DFT results

According to DD-r2SCANH with spin-orbit coupling, MoO3 in P4/ncc has a theoretical band gap of 1.8 eV. When MoO3 (orthorhombic alpha-MoO3, Pnma) is measured, the band gap is 3.2 eV.
At the the learned potential PET-MAD, at its own relaxed structure and not DFT's level, ClCu2F5Rb2 in Pbam shows an equilibrium volume predicted by a machine-learned interatomic potential of 16.71 Å³ per atom, a ML-potential energy of formation for structures optimised with the same potential of -2.088 eV per atom and a machine-learned force field energy above the hull of competing phases at MLFF-optimised geometries of 82 meV atom⁻¹.
At the r²SCAN level, Cl8Sr2Zr in P-1 shows a volume per atom of 29 Å³ per atom.
At the GGA-PBE level, C3Ti2W in P-3m1 shows a theoretical band gap of 0.0 eV.
At the GGA-PBE level, Os9Rh2Ta5W4 in I4/m shows a net magnetic moment μ of 0.0 μ_B/atom.
According to r²SCAN, MnOs3Ru in Cmcm has a theoretical band gap of 0.0 eV.
According to HSE, Lu2O4Sr in P2/m has a theoretical band gap of 4.5 eV.
At the r2SCAN+rVV10 level, CsCl-type BrTl in Pm-3m shows a volume per atom of 31 Å³ per atom. In the lab, BrTl (Pm-3m) shows a volume of 31.52 Å³/atom (diffraction).
According to diffusion Monte Carlo on cohesion (with LDA's fixed nodes, against r2SCAN+rVV10), chernovite-(Y) (AsO4Y) has a DMC correction to the cohesive energy of -0.01 eV per atom.
At the r2SCAN+U level, Cs2SrFeZr2F14 in Amm2 shows a density ρ of 4.18 g cm⁻³ and a formation energy with respect to competing phases of 40 meV atom⁻¹.
At the r2SCANh level, O6ScY3 in R-3 shows a theoretical band gap of 6.0 eV.
At the r²SCAN level, Ca5Ge3H in I4/mcm shows a density ρ of 3.24 g cm⁻³, a formation energy with respect to competing phases of -13 meV atom⁻¹, a crystal binding energy relative to isolated atoms of 3.45 eV per atom and a N(EF) of 0.45 per eV per atom.
At the DFT-LDA level, Th7Ni3As14 in Imm2 (compare: mixture) shows a V0 (LDA) of 20.82 Å³ per atom and a LDA-calculated formation enthalpy ΔHf at 0 K of -1.014 eV per atom.
According to r2SCAN+rVV10, CuLa2RbS6 in C2/m has a volume per atom of 25 Å³ per atom.
According to r²SCAN, cubic perovskite F3HgRb in Pm-3m has a modulus of rigidity (G) of 16 GPa and a tensile modulus of 44 GPa.
At the r²SCAN level, YPd3B2 in P6/mmm shows a density ρ of 8.59 g cm⁻³, a formation energy with respect to competing phases of 276 meV atom⁻¹, a crystal binding energy relative to isolated atoms of 5.20 eV per atom and a N(EF) of 0.64 per eV per atom.